DFT results

Cu2CdSiSe2Te2 [Fmm2], Ag incorporated on the Cu sublattice, x_Ag = 25% by MS2 => calculated widest band gap in the vicinity of the Fermi level 0.425 eV, calculated gap between the highest occupied and lowest unoccupied levels 0.425 eV
Mg2AgInS4 [I-42m], Bi substituting for Mg, 1 in 10 by HSE06 (remark: doubtful: the moment doesn't fit the electron count, so bands are partly filled on this k-mesh) => calculated widest band gap in the vicinity of the Fermi level 2.507 eV, calculated gap between the highest occupied and lowest unoccupied levels 0.000 eV, total magnetic moment per cell 0.750 μB, maximum spin magnetic moment on a single atom 0.196 μB
Ga5Al3As8 [P-4m2], Si substituting for As (next to 1 Al and 3 Ga), 1 in 32 by HSE06 (remark: doubtful: the k-mesh, or the interpolation on it, may be too coarse) => calculated widest band gap in the vicinity of the Fermi level 1.647 eV
calcium tungsten oxide (CaWO4) [P2/c], Ag incorporated on the Ca sublattice, substituted fraction x = 1/4 by LDA (remark: doubtful: the moment doesn't fit the electron count, so bands are partly filled on this k-mesh) => calculated widest band gap in the vicinity of the Fermi level 2.403 eV, calculated gap between the highest occupied and lowest unoccupied levels 0.000 eV
ordered AlP0.125As0.625Sb0.25 [Pm], neutral Sb-site vacancy (site 2 of 2), 64 atoms per supercell by PBEsol (remark: doubtful) => calculated widest band gap in the vicinity of the Fermi level 0.348 eV
SiSb4Te7 [P-3m1], Bi incorporated on the Te sublattice (site 4 of 4), substituted fraction x = 1/28 by HSE06 => calculated widest band gap in the vicinity of the Fermi level 0.462 eV, calculated gap between the highest occupied and lowest unoccupied levels 0.000 eV
NaPb2O6I [P2_1/c], S incorporated on the O sublattice (site 3 of 3), substituted fraction x = 1/24 by HSE12 => calculated widest band gap in the vicinity of the Fermi level 3.928 eV, calculated gap between the highest occupied and lowest unoccupied levels 3.928 eV
cesium rhodium fluoride (Cs3RhF6) [R-3], Rb incorporated on the Cs sublattice (site 1 of 2), substituted fraction x = 1/9 by HSE06 => calculated widest band gap in the vicinity of the Fermi level 4.705 eV, calculated gap between the highest occupied and lowest unoccupied levels 4.705 eV
Li2YO6I [R-3], Cl substituting for I, 1 in 4 by HSE06 => calculated widest band gap in the vicinity of the Fermi level 3.483 eV, calculated gap between the highest occupied and lowest unoccupied levels 3.483 eV
ordered W0.75Mo0.25S1.5Se0.5 [P-6m2], neutral S-site vacancy (site 2 of 3), 36 atoms per supercell by TPSSh => calculated widest band gap in the vicinity of the Fermi level 0.574 eV, calculated gap between the highest occupied and lowest unoccupied levels 0.574 eV
lonsdaleite Si by r2SCAN => calculated widest band gap in the vicinity of the Fermi level 0.605 eV, calculated gap between the highest occupied and lowest unoccupied levels 0.605 eV [measured: band gap = 1.2 eV (4-layer polytype, optical transmission)]
ordered MoSe1.6Te0.4, 2D slab by HSE06@PBE => calculated widest band gap in the vicinity of the Fermi level 1.772 eV, calculated gap between the highest occupied and lowest unoccupied levels 1.772 eV
Ga5Al3Te3Se5 [P3m1] by HSE06+D3(BJ) => calculated widest band gap in the vicinity of the Fermi level 1.059 eV, calculated gap between the highest occupied and lowest unoccupied levels 1.059 eV
ordered Cs1.5Rb0.5CuP [Pm] by HISS => calculated widest band gap in the vicinity of the Fermi level 1.711 eV, calculated gap between the highest occupied and lowest unoccupied levels 1.711 eV
Zn2SiO4 [I-42d] by HSE06 => calculated widest band gap in the vicinity of the Fermi level 4.748 eV, calculated gap between the highest occupied and lowest unoccupied levels 4.748 eV [measured: Zn2SiO4 (willemite, R-3): band gap = 5.4 eV]
ordered In0.375Ga0.125Al0.5N [Cm], neutral Al-on-In antisite (site 3 of 3), 32 atoms per supercell by HSE06 => calculated widest band gap in the vicinity of the Fermi level 2.721 eV, calculated gap between the highest occupied and lowest unoccupied levels 2.721 eV